When NaGe3P3 [Pmc2_1, #26] is calculated with RPBE, the formation energy is -0.19 eV atom⁻¹. When AuSn (P63/mmc) is measured, the formation enthalpy is -30.51 kJ/mol (273 K, liquid-metal solution calorimetry). We ran BEEF-vdW, with its ensemble's spread on yuanjiangite (AuSn) and found that its formation energy is -0.14 eV atom⁻¹.